r²SCAN+D3(BJ) gives HfZrS4 in C2/m a calculated band gap of 1.2 eV.
HSEsol gives trigonal ordered Si₀.₅Ge₀.₅ in No. 164 a calculated band gap of 0.6 eV. In experiments on Si0.5Ge0.5 (alloy, amorphous), the optical gap is 1.43 eV (film, hydrogenated a-Si,Ge:H, about 50 at.% Ge, magnetron sputtered, Tauc plot).
HSE06 gives wurtzite indium arsenide (101̄0) (15.1 Å thick) a calculated band gap of 0.9 eV. As measured, InAs (wurtzite, P63mc) has a band gap of 0.44 eV (nanostructure, 300 K, polarized photocurrent spectroscopy).
HSE06@PBE predicts that monoclinic ordered SrHf₀.₅Zr₀.₅O₃ in No. 14 has a calculated band gap of 5.8 eV.
PBE gives tetragonal AgCu₂AuSn₂ (100) in No. 107 (4.2 Å thick) a calculated band gap of 0.0 eV.
HSE06@PBE predicts that a 2D form of alpha-germanium selenide in No. 62 (2-layer) has a calculated band gap of 1.4 eV. Experiment gives GeSe (Pnma) a band gap of 1.26 eV (nanostructure, 4 layers, diffuse reflectance).
LDA gives monoclinic W₂MoS₅Se in No. 8 a calculated band gap of 0.8 eV.
PBEsol predicts that MgZn2Al2Si3N8 in Pm has a calculated band gap of 2.1 eV.